First-principles data

r2SCAN+U gives Co3MnO4 (Cmmm) a calculated energy band gap of 2.2 eV.
DFT-PBEsol gives Sc2Zr3S7 (C2/m) a net magnetization of 0.0 μB per atom.
hybrid DFT (HSE06) predicts that CaMg2GaN3 (P63/mmc) has a calculated energy band gap of 1.1 eV.
rev-vdW-DF2 gives LaLuSe3 (No. 63) a net magnetization of 0.0 μB per atom.
hybrid DFT (HSE06) gives Tl2InGaTe4 (No. 121) a calculated energy band gap of 0.9 eV. Experiment gives Tl2InGaTe4 (alloy, I4/mcm) a band gap of 0.88 eV (photocurrent spectrum).
hybrid DFT (HSE06) gives IrAsTe (No. 31) a calculated direct band gap of 1.87 eV.
DFT (r2SCAN) predicts that BaPdBi2 (No. 129) has a volume per atom of 32 Å3/atom.
r2SCAN+rVV10 gives HfSiTe4 (No. 11) a theoretical density of 6.32 g/cm3, an E_hull (compound itself excluded from the hull) of 104 meV/atom, a cohesive energy Ec of 4.01 eV per atom and a DOS at the Fermi level of 0.24 per eV per atom.
DD-r2SCANH with spin-orbit coupling gives ZnBrCl (Pna21) a calculated energy band gap of 6.5 eV.
DFT (r2SCAN) gives ZrTaTe6 (No. 2) a theoretical density of 7.34 g/cm3, an E_hull (compound itself excluded from the hull) of 31 meV/atom, a cohesive energy Ec of 3.96 eV per atom and a DOS at the Fermi level of 0.24 per eV per atom.
DFT (r2SCAN) gives Ag2HgI4 (I-4) a theoretical density of 5.74 g/cm3, an E_hull (compound itself excluded from the hull) of -4 meV/atom and a cohesive energy Ec of 1.94 eV per atom. Experimentally, Ag2HgI4 (I-4) has a density of 6.1 g/cm³ (298 K).
hybrid DFT (HSE06) predicts that Rb2KTlCl4 (No. 160) has a calculated direct band gap of 5.66 eV.
DFT-PBE gives Cs3SbBr6 (No. 225) a theoretical density of 3.43 g/cm3, an E_hull (compound itself excluded from the hull) of 54 meV/atom and a cohesive energy Ec of 2.65 eV per atom.
DFT (r2SCAN) gives Mg5InGa (No. 46) a modulus of rigidity of 23 GPa and a modulus of elasticity of 59 GPa.
DFT (r2SCAN) predicts that Na2Ni3S4 (No. 1) has a formation energy per atom of -0.7 eV per atom.
r2SCAN+rVV10 gives NaTl2F3 (No. 139) a barrier height for layer gliding of 4.70 meV Å⁻² and a sliding energy barrier (higher value if there are two interlayer gaps) of 4.70 meV Å⁻².
DFT (r2SCAN) gives Cs2Cd3Te4 (No. 72) a formation energy per atom of -0.9 eV per atom.
r2SCAN with spin-orbit coupling gives AgInTe2 (silver indium telluride) (No. 26) a Rashba spin-orbit coupling strength at the top of the valence band in r2SCAN of 0.32 eV Å and a r2SCAN VBM valley splitting of 0.000 meV.
PBEsol, with the gap widened to HSE06's predicts that cubic cadmium peroxide (carriers: electrons) has a high-frequency dielectric constant with the band gap corrected to the HSE06 value of 3.8 and a static dielectric constant with the band gap corrected to the HSE06 value of 9.4.
HSE06 with spin-orbit coupling predicts that CaAuN (No. 216) has an Eg (HSE06+SOC) of 0.27 eV, an E_inv (HSE06, negative for inverted bands) of -2.19 eV and a HSE06 topological band gap of 0.27 eV.
DFT (r2SCAN) gives SrMg(CO3)2 (R-3) a formation energy per atom of -2.3 eV per atom.
DD-r2SCANH with spin-orbit coupling predicts that smithsonite (zinc carbonate) has an Eg^dir − Eg (DD-r2SCANH) of 0.99 eV.
r2SCAN+rVV10 predicts that Ca(ClO2)2 (Ccce) has a formation energy per atom of -1.0 eV per atom. In the lab, Ca(ClO2)2 (phase not stated) shows a formation enthalpy of -162.1 kcal/mol (298 K).
PBEsol, at 300 K with vibrations predicts that NiPb (P63/mmc) has a PBEsol volume at room temperature including vibrational effects of 18.58 Å3/atom.